First-principles data

Within r2SCAN+D4, TeSO6 in P-1 is found to have an enthalpy of formation of -1.05 eV/atom.
In the lab, RbCdCl3 (Pnma) shows a formation enthalpy of -856.3 kJ/mol (by solution calorimetry). Within r2SCAN+rVV10, RbCdCl3 in Pnma is found to have an enthalpy of formation of -1.81 eV/atom.
KTb2I7 in C2/m was studied in r2SCAN+rVV10, where its enthalpy of formation equals -1.57 eV/atom.
K2CaSnO4 in C2/m was studied in DFT-HSE06, where its enthalpy of formation equals -1.95 eV/atom.
Within DFT-r2SCAN, Ba2MgNb4O9 in P4/mmm is found to have an enthalpy of formation of -2.71 eV/atom.
Within DFT-r2SCAN, YZrAl in I4/mmm is found to have an enthalpy of formation of -0.31 eV/atom.
FeIr2Be in Fm-3m was studied in DFT-r2SCAN, where its enthalpy of formation equals -0.37 eV/atom.
Within DFT-r2SCAN, Ho3Cu3AlSi2 in Amm2 is found to have an enthalpy of formation of -0.63 eV/atom.
AlCrSbO6 in P42nm was studied in r2SCAN+U, where its enthalpy of formation equals -2.28 eV/atom.
Within r2SCANh, CaBe11Se12 in P-31m is found to have an enthalpy of formation of -0.50 eV/atom.
CuInMo2O8 in C2/m was studied in DFT-r2SCAN, where its enthalpy of formation equals -1.84 eV/atom.
Y7Co6Al5 in C2/m was studied in DFT-r2SCAN, where its enthalpy of formation equals -0.32 eV/atom.